Calculated properties

compound	symmetry	case	functional	remark	result	lab value
lithium triniobate	P1, #1	neutral vacancy on the oxygen sublattice (site 4 of 8), 36 atoms per supercell, pure elements as reference	DFT-PBEsol	doubtful: it relaxed to a cell whose proportions differ from the given one's by over 8%	formation energy 5.09 eV	-
Fe2RhAu	I4/mmm	(100) surface, 7.6 Å film	DFT-PBEsol	-	density of electronic states g(E) within roughly 0.2 eV on either side of the Fermi level 1.048 states/eV per atom; spin polarization near the Fermi level -54.96 %; largest on-site spin moment 3.041 μ_B	-
magnesium metagermanate ilmenite	-	sulfur at the oxygen position, 1 out of 24	DFT-HSE06	-	theoretical maximum bandgap in the neighbourhood of the Fermi energy 4.743 eV; theoretical energy gap between occupied and unoccupied states 4.743 eV	undoped MgGeO3 (Pbca): optical gap = 5.68 eV (polycrystal, 295 K, diffuse reflectance)
BaMg2	P63/mmc, #194	-	SCAN	-	density of electronic states g(E) within roughly 0.4 eV on either side of the Fermi level 0.784 states/eV per atom	-